Calculated properties

[DFT (PBEsol)] AgPS [Pnma, orthorhombic], at a pressure of 1.5 GPa: volume = 19.6 Å^3/atom
[r²SCAN+SOC] Pt3Pd3GeSi2 [P-62m, hexagonal]: volume = 14.8 Å^3/atom
[r2SCAN meta-GGA] B19 TiAu, under biaxial strain of -3% in the (100) plane: volume = 16.2 Å^3/atom; vs experiment: unstrained TiAu (Pm-3m): volume 17.23 Å³/atom (diffraction)
[DFT (PBEsol)] Cd7S3Te4 [Imm2]: volume = 29.7 Å^3/atom
[DFT (PBEsol)] Sn4GeSi3 [R3m]: volume = 27.1 Å^3/atom
[MACE-MPA-0 (machine-learned potential)] ScNi4Ga [Cmmm, orthorhombic]: volume = 13.4 Å^3/atom
[DFT (PBEsol)] MgZn3Si4As8 [P1]: volume = 21.8 Å^3/atom
[EAM (force field)] W2Co3Al [Cmmm, orthorhombic], under biaxial strain of -2.4% in the (001) plane (remark: doubtful: it relaxed to a cell whose proportions differ from the given one's by over 8%): volume = 13.5 Å^3/atom
[r2SCAN meta-GGA] NbSbP2O10 [P4mm, tetragonal], under biaxial strain of -1.6% in the (001) plane: volume = 11.4 Å^3/atom
[PET-OMat-S (machine-learned potential)] RbAgCl2 [P4/nmm, tetragonal]: volume = 31.2 Å^3/atom
[AFQMC] fluorite-type barium fluoride, initially fluorite-type: volume = 19.7 Å^3/atom; vs experiment: volume 19.86 Å³/atom (diffraction)
[PET-MAD-S 1.6 (machine-learned potential)] CTi2 [P-3m1, trigonal]: volume = 13.2 Å^3/atom
[r2SCAN meta-GGA] HfZrO4 [I-4m2], at 5 GPa: volume = 13.8 Å^3/atom
[optPBE-vdW] ordered SnS1.5Te0.5 [P-3m1, trigonal]: volume = 26.9 Å^3/atom
[r²SCAN+SOC] Cd2InN [R-3m, rhombohedral]: volume = 18.7 Å^3/atom
[HSE06 hybrid DFT] Ca2BiBr [R-3m, rhombohedral], uniaxially strained by +1% along [0001]: volume = 33.6 Å^3/atom